Computed values

Task: estimate the PBEsol result for ZrNbAs [I4/mmm] (remark: without LO-TO splitting).
Answer: highest-frequency Γ mode without LO–TO splitting 283 cm-1

Task: estimate the r2SCAN result for YInF4 [C2/c] (on the lattice of ScInF4) (remark: without LO-TO splitting).
Answer: highest-frequency Γ mode without LO–TO splitting 535 cm-1

Task: estimate the GAM result for In3Ga3P4Sb2 [P3m1] (remark: without LO-TO splitting).
Answer: highest-frequency Γ mode without LO–TO splitting 346 cm-1

Task: estimate the PET-OMAD-S (machine-learned potential) result for NbVMo2 [P4/mmm] (remark: without LO-TO splitting).
Answer: highest-frequency Γ mode without LO–TO splitting 279 cm-1

Q: What does PBEsol give for Ba2BiTaO6 [R-3] (at 20 GPa) (remark: without LO-TO splitting)?
A: The highest-frequency Γ mode without LO–TO splitting is 859 cm-1.

Q: What does r2SCAN give for InAl3P2SbAs [Amm2] (at 6 GPa) (remark: without LO-TO splitting)?
A: The highest-frequency Γ mode without LO–TO splitting is 435 cm-1.

Task: estimate the PBEsol result for LiAlSe2 [I4/mcm] (remark: without LO-TO splitting).
Answer: highest-frequency Γ mode without LO–TO splitting 403 cm-1

Q: What does SevenNet-0 (machine-learned potential) give for TiTaSi3C5 [P3m1] (remark: without LO-TO splitting)?
A: The highest-frequency Γ mode without LO–TO splitting is 801 cm-1.

Task: estimate the SevenNet-l3i5 (machine-learned potential) result for ZrTiSi2 [Amm2] (remark: without LO-TO splitting).
Answer: highest-frequency Γ mode without LO–TO splitting 428 cm-1

Task: estimate the PBEsol result for Co3GeAl2 [P4/mmm] (remark: without LO-TO splitting).
Answer: highest-frequency Γ mode without LO–TO splitting 373 cm-1

Q: What does r2SCAN give for ZnO [P6_3mc] (remark: without LO-TO splitting)?
A: The highest-frequency Γ mode without LO–TO splitting is 564 cm-1.

Task: estimate the PET-MAD-S 1.6 (machine-learned potential) result for Al4NAs2Sb [I-4] (constrained to the Ga4NAs2Sb lattice) (remark: without LO-TO splitting).
Answer: highest-frequency Γ mode without LO–TO splitting 534 cm-1

Q: What does PET-OMat-S (machine-learned potential) give for MgZnIn [F-43m] (remark: without LO-TO splitting)?
A: The highest-frequency Γ mode without LO–TO splitting is 193 cm-1.

Task: estimate the PBEsol result for BaLuO6Br [P312] (at 9 GPa) (remark: without LO-TO splitting).
Answer: highest-frequency Γ mode without LO–TO splitting 664 cm-1

Task: estimate the r2SCAN+D3(BJ) result for Sn4S5Te3 [P3m1] (remark: without LO-TO splitting).
Answer: highest-frequency Γ mode without LO–TO splitting 325 cm-1

Task: estimate the rVV10 result for Zr2SSeTe2 [P3m1] (under an applied pressure of 1.5 GPa) (remark: without LO-TO splitting).
Answer: highest-frequency Γ mode without LO–TO splitting 280 cm-1

Q: What does HSE06 give for Ca2MgCrO6 [I4/m] (remark: without LO-TO splitting)?
A: The highest-frequency Γ mode without LO–TO splitting is 820 cm-1.

Q: What does MACE-MPA-0 (machine-learned potential) give for BaLa2Pt [R3m] (remark: without LO-TO splitting)?
A: The highest-frequency Γ mode without LO–TO splitting is 109 cm-1.

Q: What does HSE06 give for BaCaMg2 [P4/mmm] (constrained to the BaSrMg2 lattice) (remark: without LO-TO splitting)?
A: The highest-frequency Γ mode without LO–TO splitting is 155 cm-1.

Task: estimate the r2SCAN result for MgAl2Te4 [P-42m] (remark: without LO-TO splitting).
Answer: highest-frequency Γ mode without LO–TO splitting 358 cm-1

Task: estimate the PBEsol result for β-Ga2O3 [C2/m] (-1.5% biaxial strain in the (010) plane) (remark: without LO-TO splitting).
Answer: highest-frequency Γ mode without LO–TO splitting 758 cm-1
In experiments on unstrained Ga2O3 (beta, monoclinic, C2/m), the highest zone-centre phonon is 767.3 cm⁻¹ (293 K, polarized micro-Raman).

Task: estimate the PBEsol result for InAl3AsSb3 [Cm] ((001) in-plane biaxial strain of +2%) (remark: without LO-TO splitting).
Answer: highest-frequency Γ mode without LO–TO splitting 329 cm-1

Q: What does PET-OMAD-S+D3(BJ) (machine-learned potential) give for beta-V2O5 [P21/m] (-1.2% biaxial strain in the (001) plane) (remark: without LO-TO splitting)?
A: The highest-frequency Γ mode without LO–TO splitting is 1081 cm-1.
As measured, unstrained V2O5 (P21/m) has a highest zone-centre phonon of 1017 cm⁻¹ (powder, Raman spectroscopy).

Q: What does r2SCAN give for NiPtPb2 [P-3m1] (remark: without LO-TO splitting)?
A: The highest-frequency Γ mode without LO–TO splitting is 201 cm-1.